| Formula | Space group | Case | Theory | Remark | Highest optical phonon frequency at Γ [cm^-1] | expt. |
|---|---|---|---|---|---|---|
| Al1 B2 In1 P4 | Pmm2 | at a pressure of 2.5 GPa | PET-OMat-S (machine-learned potential) | without LO-TO splitting | 654 | - |
| SrZrPbO5 | P-1 | - | GGA-PBEsol | without LO-TO splitting | 739 | - |
| CsVS2 | C2/c | - | GGA-PBEsol | without LO-TO splitting | 469 | - |
| SnGe | P-3m1 | at 2 GPa | HSE | without LO-TO splitting | 253 | - |
| Al6 As3 N1 P2 | P3m1 | - | PET-OMat-S (machine-learned potential) | without LO-TO splitting | 683 | - |
| FeAl | Pm-3m | - | BEEF-vdW | without LO-TO splitting | 349 | - |
| F2 Xe1 | I4/mmm | - | HSE06+D3 | without LO-TO splitting | 521 | - |
| H2 Hf1 Te1 | Pmn2₁ | - | r²SCAN | without LO-TO splitting | 1317 | - |
| C1 Co2 | Pnnm | -0.75% equibiaxial strain in (001) | GGA-PBEsol | without LO-TO splitting | 716 | - |
| Mg1 Se1 | P4₂/mnm | at a pressure of 3 GPa | GGA-PBEsol | without LO-TO splitting | 330 | - |
| Hg4 S1 Se1 Te2 | I4̄2m | uniaxially strained by +1.2% along [110] | BEEF-vdW | without LO-TO splitting | 200 | - |
| Be1 S2 Se2 Zn3 | Cmm2 | - | r²SCAN | without LO-TO splitting | 468 | - |
| Cu1 Ni1 Y1 Zn1 | R3m | - | GGA-PBEsol | without LO-TO splitting | 248 | - |
| Ba1 I6 Sn2 | R3̄m | - | rVV10 | without LO-TO splitting | 137 | - |
| Ga2 Li1 Rb1 S4 | I4̄ | - | PET-OMAD-S (machine-learned potential) | without LO-TO splitting | 356 | - |
| C3 N1 Sc5 | P6₃mc | sheared by +1.5% between the [0001] and [11̄00] axes | MACE-MPA-0 (machine-learned potential) | without LO-TO splitting | 575 | - |
| B2 PdAl | Pm-3m | - | PET-OMAD-S (machine-learned potential) | without LO-TO splitting | 237 | - |
| Ga2 Na2 O2 S1 Se1 | Pm | +1% equibiaxial strain in (001) | GGA-PBEsol | without LO-TO splitting | 679 | - |
| TiSiO4 | I-4 | - | GGA-PBEsol | without LO-TO splitting | 1073 | - |
| Te2 Zr1 | P6₃mc | in the unit cell of TiTe₂ | HSE06+D3(BJ) | without LO-TO splitting | 270 | - |
| Mg3 S4 Sr1 | Cmmm | - | GGA-PBEsol | without LO-TO splitting | 329 | - |
| rhombohedral Se | R-3 | at 8 GPa | HSE06+D3 | without LO-TO splitting | 255 | Se (trigonal, P3121) at ambient pressure: highest zone-centre phonon = 233 cm⁻¹ (vibrational spectroscopy) |
| As1 B5 N3 P1 | Imm2 | sheared by +0.75% between the [001] and [100] axes | GFN1-xTB (tight binding) | without LO-TO splitting | 984 | - |
| Hf1 S1 | I4₁md | - | AM05 | without LO-TO splitting | 364 | - |
| GdCuO2 | P63/mmc | at 4.5 GPa | GGA-PBEsol | without LO-TO splitting | 751 | - |
| Al3 Cl4 O4 V1 | Fmm2 | in the unit cell of Sc₃VO₄Cl₄ | MACE-MPA-0+D3(BJ) (machine-learned potential) | without LO-TO splitting | 556 | - |
| ordered ScTe₀.₅S₀.₅ | R3̄m | - | SevenNet-l3i5 (machine-learned potential) | without LO-TO splitting | 311 | - |
| Cs1 K1 S1 | R3̄m | - | MACE-MPA-0 (machine-learned potential) | without LO-TO splitting | 169 | - |
| Sn2ZrS4Se2 | P3m1 | - | rVV10 | without LO-TO splitting | 320 | - |
| Co2 Li1 Si1 | Fm3̄m | in the unit cell of LiRh₂Si | r²SCAN | without LO-TO splitting | 445 | - |
| Ga3AlN2As2 | P3m1 | - | GGA-PBEsol | without LO-TO splitting | 586 | - |
| Pd7Au | Fm-3m | - | PET-MAD-S 1.6 (machine-learned potential) | without LO-TO splitting | 209 | - |